DFT results

orthorhombic perovskite cadmium titanium oxide (space group Pnma) | r2SCAN | ρ 6.255 g/cm³ | average nearest-neighbor distance ⟨d_NN⟩ 2.028 Å | lattice parameter along the a axis 5.438 Å | lattice parameter b 7.641 Å | unit-cell edge length c 5.322 Å | minimum Cd–neighbor distance d_min 2.261 Å; vs experimental value: density = 6.5 g/cm³ (orthorhombic, 298 K), a = 5.422, b = 7.62, c = 5.307 Å (295 K, neutron powder diffraction, on the paper's own axes)